Formula & Space group & System & Method & Result & observed \\
\hline
La$_{2}$Ir$_{2}$Ga$_{3}$Sb$_{3}$ & Cm, #8 & - & PET-MAD-S 1.6 (machine-learned potential) & lowest q = 0 optical phonon frequency ν$_{opt}$ (minus sign if imaginary) 53.73 cm-1 & - \\
rutile titanium dioxide & - & +5.4% shear strain between [110] and [001] & GFN1-xTB (tight binding) & CBM effective mass 1.13 mₑ & unstrained TiO2 (anatase, I41/amd): electron mass = 1 m_e (smallest effective mass, slightly oxygen-deficient) \\
SnZrTi$_{2}$O$_{8}$ & Pmm2, #25 & at 9 GPa & PW91 & calculated energy band gap 2.33 eV & - \\
ThCo$_{2}$H$_{2}$ & P6/mmm, #191 & - & DFT-r2SCAN & mass density 10.55 g/cm3; average distance from each atom to its closest neighbor 1.949 angstrom; a-axis lattice constant 4.178 angstrom; unit-cell edge length c 3.665 angstrom; Co-site bond length averaged over the 2 nearest neighbours 1.833 angstrom & - \\
TiSiGe & F222 & - & DFT-r2SCAN & DOS within ~0.2 eV of E$_{F}$ 0.343 states/eV per atom & - \\
SrNi2Ge2 & I4/mmm & at 6 GPa & SevenNet-0 (machine-learned potential) & volume per atom 16.8 Å^3/atom & - \\
Li$_{8}$TiO$_{6}$ & P6$_{3}$cm, #185 & on the lattice of Li8SiO6 & DFT-PBEsol & average distance from each atom to its closest neighbor 1.871 angstrom; Ti-site bond length averaged over the 4 nearest neighbours 1.805 angstrom & - \\
calcium chloride & Fm$\bar{3}$m, #225 & +3% biaxial strain in the (001) plane, other dimensions held & GW (G0W0@PBE) & calculated E$_{g}$^dir 7.735 eV & unstrained CaCl2 (Pnnm): band gap = 10.5 eV (single crystal, XPS and quantum yield) \\
silica & I4/mmm, #139 & -3% uniaxial strain along [100] & PET-OMAD-S (machine-learned potential) & volume per atom 17.4 Å^3/atom & unstrained SiO2 (P3221): volume = 12.54 Å³/atom (diffraction) \\
wurtzite indium nitride & P6$_{3}$mc, #186 & +1.5% uniaxial strain along [1-100] & DFT-PBEsol & volume per atom 15.5 Å^3/atom & unstrained InN (P63mc): volume = 15.39 Å³/atom (diffraction) \\
ZrSeTe & - & 2D form, -1.5% biaxial strain in its plane & SevenNet-0 (machine-learned potential) & energy relative to the unstrained structure 2.609 meV per atom; mean in-plane 2D stress (positive = tensile) -0.651 N/m & - \\
CaPb$_{3}$ & Pm$\bar{3}$m, #221 & - & AM05 & enthalpy of formation -0.36 eV atom⁻¹ & - \\